First-principles data

compound, symmetry, case, functional, remark, result, lab value
B1-molybdenum mononitride, Fm-3m, -, PBEsol, -, ρ 9.224 g/cc; mean NN distance 2.147 Å; unit cell dimension a 4.294 Å; average distance from the Mo site to its 6 nearest neighbors 2.147 Å, "MoN (B1 (rock-salt), Fm-3m): a = 4.21 Å (polycrystalline sputtered film, stoichiometric, X-ray diffraction); MoN (hexagonal): density 9.18 g/cm³ (theoretical density)"
trigonal ordered Si0.125Ge0.875, P3m1, -3% axial strain in the [0001] direction, LDA, -, lowest zone-center optical phonon frequency (negative if imaginary) 46.88 cm^-1, -
rhombohedral tungsten(IV) sulfide, -, -1.2% biaxial strain parallel to (0001), GFN1-xTB (tight binding), -, cell volume per atom 16.6 Å³ per atom, unstrained WS2 (R3m): volume 17.74 Å³/atom (diffraction)
zirconium(IV) telluride (ZrTe2), -, "freestanding sheet, both in-plane lattice constants changed by +1.5%", PBE, doubtful, energy difference ΔE with respect to the unstrained lattice 2.337 meV/atom, -
TiTa2WCo8, P3m1, -, MACE-MPA-0 (machine-learned potential), -, bulk modulus 212 GPa, -
YMn3V3Ge6, P6mm, -, AM05, -, magnetization M 0.45 Bohr magnetons per atom, -
columbite titanium(IV) oxide, -, -1.5% biaxial strain parallel to (100), PBE, -, cell volume per atom 10.3 Å³ per atom, unstrained TiO2 (P42/mnm): volume 10.41 Å³/atom (diffraction)
trigonal TiNiAl2 intermetallic, P3m1, -, EAM (force field), -, cell volume per atom 15.7 Å³ per atom, -
tetragonal ordered Ba0.5Sr0.5TiO3, P4/mmm, -1.2% biaxial strain parallel to (100), PET-OMAD-S (machine-learned potential), -, energy difference ΔE with respect to the unstrained lattice 3.857 meV/atom; average in-plane stress (tensile positive) -4.358 GPa, -
rhombohedral MgB2TiO6, R-3, +0.8% biaxial strain parallel to (11-20), PBE, -, calculated energy band gap 2.80 eV, -
monoclinic silver iron titanium fluoride (AgFeTi2F11), C2/m, -, PBE+U, -, enthalpy of formation -3.15 eV atom⁻¹, -
RuCo3GeSi3, R3, +0.8% uniaxial strain along [11-20], PBE, -, magnetization M 0.12 Bohr magnetons per atom, -